Simulation summary

Task: estimate the PBEsol result for LuPd2Sn in Fm-3m.
Answer: formation energy per atom -0.90 eV atom⁻¹

Task: estimate the r2SCAN+rVV10 result for Cd₂Zn₃S₄Se in Imm2, no. 44.
Answer: harmonic mean of the directional hole effective masses 0.407 m_0

Task: estimate the rVV10 result for SiSSe in C2/m (at 4 GPa).
Answer: frequency of the lowest Γ-point optical mode (negative values denote imaginary frequencies) 98.61 cm⁻¹

Task: estimate the PBEsol result for Ba2Ag2S2Se in C2/m (+1.5% biaxial strain in the (001) plane).
Answer: mean atomic volume 27.8 Å3/atom

Q: What does WC give for In₂NAs in P3m1, no. 156 (biaxially strained by +3% in the (101̄0) plane)?
A: The density of states N(E) averaged over approximately E_F ± 0.2 eV is 0.201 states/eV per atom.

Measurements on unstrained CuInTe2 (I-42d) find a volume of 29.33 Å³/atom (diffraction).
Q: What does HSE06 give for CuInTe2 in I-42d (-1.5% biaxial strain in the (110) plane)?
A: The mean atomic volume is 30.0 Å3/atom.

Task: estimate the r²SCAN result for Rh4As4SeS3 in Cm.
Answer: maximum zone-centre vibrational frequency of the computational cell 358.8 cm⁻¹ and energy of mixing ΔE_mix (reference states: RhAsS and RhAsSe, both in space group Pmn21) 7.606 meV atom⁻¹

Task: estimate the HSE06 result for CaLaIr in P3m1 (on the lattice of SrLaIr).
Answer: density of states N(E) averaged over approximately E_F ± 0.2 eV 0.438 states/eV per atom and average Fermi velocity 3.655 10⁵ m/s

Q: What does MS-PBEl give for ordered Ta₀.₅Nb₂.₅Ir in I4/mmm, no. 139?
A: The formation energy per atom is -0.28 eV atom⁻¹.

Task: estimate the HSE06 result for YCd₅ in F4̄3m, no. 216.
Answer: mean atomic volume 23.6 Å3/atom

Q: What does PBEsol give for alpha-cristobalite-like carbon dioxide in P4₁2₁2, no. 92?
A: The formation energy per atom is -0.98 eV atom⁻¹.

In experiments on Bi2Se3 (R-3m), the density is 7.27 g/cm³ (solid at its melting point).
Q: What does r²SCAN give for bismuth selenide in P2₁/m, no. 11?
A: The lattice constant a is 7.390 Å, the b-axis length is 4.162 Å, the unit-cell edge length c is 10.38 Å, the ρ is 6.811 g/cm³, the mean distance to the closest neighbouring atom is 2.849 Å and the lattice angle β of the conventional cell is 90.36 °.

Q: What does SevenNet-0+D3(BJ) (machine-learned potential) give for InAl3N3P in Pm (-0.75% biaxial strain in the (001) plane)?
A: The strain energy E_s is 0.875 meV atom⁻¹ and the avg. in-plane stress (+ = tension) is -1.348 GPa.

Q: What does PBEsol give for ZrVAg in P4/nmm?
A: The ab-plane ρ × λ is 9.864 10⁻¹⁶ Ω m², the (ρλ)_c is 18.50 10⁻¹⁶ Ω m², the Voigt-Reuss-Hill Poisson ratio ν_VRH is 0.376, the aggregate compressional wave velocity V_P is 4.636 km s⁻¹, the isotropic aggregate V_S is 2.069 km s⁻¹ and the Θ_D (elastic) is 269.1 K.

Q: What does r2SCAN+SOC give for LaPt₄Zn in P6̄m2, no. 187?
A: The formation energy per atom is -0.83 eV atom⁻¹.

Q: What does r2SCAN+D3(BJ)-ATM give for Ga2Sc3N5 in R3m?
A: The direction-averaged optical dielectric constant is 6.152, the isotropically averaged refractive index n(λ → ∞) is 2.480 and the n_e − n_o is -0.066.